SnHf3O8 (space group P-4m2), at 6 GPa | PET-OMat-S (machine-learned potential) | cell volume per atom 11.1 Å³/atom
Mo2CsN6 (space group Fd-3m), at 7.5 GPa | MACE-MPA-0 (machine-learned potential) | cell volume per atom 15.7 Å³/atom
Ni2TiBaSb2 (space group R3m), -1% uniaxial strain along [0001] | PBEsol | cell volume per atom 21.9 Å³/atom
TiPt6Si6 (space group P6/mmm), at 10 GPa | PBEsol | cell volume per atom 14.5 Å³/atom
Rb2WCl6 (space group Fm-3m) | r2SCAN | cell volume per atom 27.6 Å³/atom; vs experimental value: volume 27.42 Å³/atom (293 K, diffraction)
ReAl2 (space group P-3m1) | PBEsol | cell volume per atom 14.3 Å³/atom
GeBi2Te4 (space group R3m) | r2SCAN+rVV10 | cell volume per atom 32.6 Å³/atom; vs experimental value: GeBi2Te4 (R-3m): volume 29.61 Å³/atom (diffraction)
Hf2SnBaO6 (space group Pmm2) | PBE | cell volume per atom 14.6 Å³/atom
ordered InP0.5As0.5 (space group P3m1), P3m1 order with 33% unlike pairs | PBEsol | cell volume per atom 26.6 Å³/atom
CoRu (space group C2/m) | MACE-MPA-0 (machine-learned potential) | cell volume per atom 12.3 Å³/atom
CdPbSe2 (space group P3m1) | rSCAN | cell volume per atom 33.8 Å³/atom
AlNi2PtCu4 (space group R-3m), at 6 GPa | PBEsol | cell volume per atom 11.5 Å³/atom
VTi3B4 (space group Pm), +1% biaxial strain in the (001) plane | PET-MAD-S 1.6 (machine-learned potential) | cell volume per atom 10.4 Å³/atom
L12 TaCo3 (space group Pm-3m) | PBEsol | cell volume per atom 11.6 Å³/atom; vs experimental value: volume 12.36 Å³/atom (diffraction)
Zn3Cd3SeTe5 (space group Cm) | Stillinger-Weber (force field) | cell volume per atom 29.9 Å³/atom
ordered In0.25Ga0.25Al0.5N (space group Aem2) | PBEsol | cell volume per atom 11.8 Å³/atom
WGeSi (space group I4mm) | PBEsol | cell volume per atom 14.1 Å³/atom
rock-salt CdS | PBE+D3 | cell volume per atom 20.2 Å³/atom; vs experimental value: CdS (F-43m): volume 24.81 Å³/atom (diffraction)
HfSiO4 (space group Cmmm) | PET-OMAD-S (machine-learned potential) | cell volume per atom 10.1 Å³/atom; vs experimental value: HfSiO4 (I41/amd): volume 10.73 Å³/atom (diffraction)
ordered Ge0.125Si0.875 (space group P-4m2) | GFN1-xTB (tight binding) | cell volume per atom 22.2 Å³/atom
Nb4AlC3 (space group P63/mmc) | PBE | cell volume per atom 13.0 Å³/atom
Mo3WNb3 (space group R3m), +1% biaxial strain in the (0001) plane | PBEsol | cell volume per atom 16.9 Å³/atom
hcp Pd (space group P63/mmc) | EAM (force field) | cell volume per atom 14.8 Å³/atom; vs experimental value: Pd (Fm-3m): volume 14.75 Å³/atom (diffraction)
NbTi5 (space group Pmm2), -2% biaxial strain in the (001) plane | PET-OMAD-S (machine-learned potential) | cell volume per atom 16.3 Å³/atom
MgN2 (space group I4/mmm) | PBEsol | cell volume per atom 9.8 Å³/atom
Fe4HfLaSi4 (space group C2/m) | SevenNet-0 (machine-learned potential) | cell volume per atom 14.7 Å³/atom
Nb5Ti5Ge6 (space group Amm2) | CHGNet 0.3.0 (machine-learned potential) | cell volume per atom 17.0 Å³/atom
wurtzite SiGe (space group P63mc) | PBEsol | cell volume per atom 21.4 Å³/atom
MgO (space group Fm-3m), at 6 GPa | PET-OMAD-S (machine-learned potential) | cell volume per atom 9.1 Å³/atom; vs experimental value: MgO (Fm-3m) at ambient pressure: volume 9.34 Å³/atom (diffraction)
Li2AuSn (space group F-43m), at 4.5 GPa | optB88-vdW | cell volume per atom 16.6 Å³/atom; vs experimental value: Li2AuSn (F-43m) at ambient pressure: volume 16.68 Å³/atom (diffraction)
KB2C6 (space group Amm2), +1% uniaxial strain along [010] | PBE | cell volume per atom 14.1 Å³/atom
ordered Cd0.5Zn0.5SnO2 (space group P4mm) | PBE+D3(BJ) | cell volume per atom 15.3 Å³/atom